monoclinic La6Sb5Te [C2/m], (010) face, La2SbTe-terminated, with La2Sb2 beneath
functional: r2SCAN+rVV10
WF: 3.10 eV

monoclinic copper magnesium vanadium oxide CuMg2V2O8 [P21/c]
functional: r2SCAN
total magnetic moment per atom: 0.08 μB per atom

triclinic Cu2ZnSnSeS3 [P1], Cu vacancy, 1a site at x = 0.21, y = 0.74, z = 0.47, growth conditions giving the lowest defect formation energy
functional: r2SCAN with HSE06 band edges
formation energy in the 0 charge state with the Fermi level at the valence band maximum: 1.01 eV
formation energy in the -1 charge state with the Fermi level at the valence band maximum: 1.07 eV

rhombohedral Tl2Sn(BO3)2 [R-3m]
functional: r2SCAN+rVV10
formation energy per atom: -1.94 eV/atom

tetragonal MgCdGe2As4 [I-4], Er replacing Cd, in the growth limit that most favours this defect
functional: r2SCAN+rVV10 with HSE06 band edges
E_form (E_F at midgap): 1.93 eV

calciborite (CaB2O4) [Pccn]
functional: r2SCAN
volume: 10.3 Å^3/atom
observed: volume = 10.35 Å³/atom (diffraction)

orthorhombic yttrium iridium boride YIr2B2 [Fddd], (010) face, B-terminated, with YIr2 beneath
functional: r2SCAN
WF: 4.54 eV

hexagonal potassium sodium gallium antimonide K6Na3GaSb4 [P63/mmc], Na on the Ga site, in the growth limit that most favours this defect
functional: r2SCAN+rVV10 with HSE06 band edges
E_form (E_F at midgap): 1.32 eV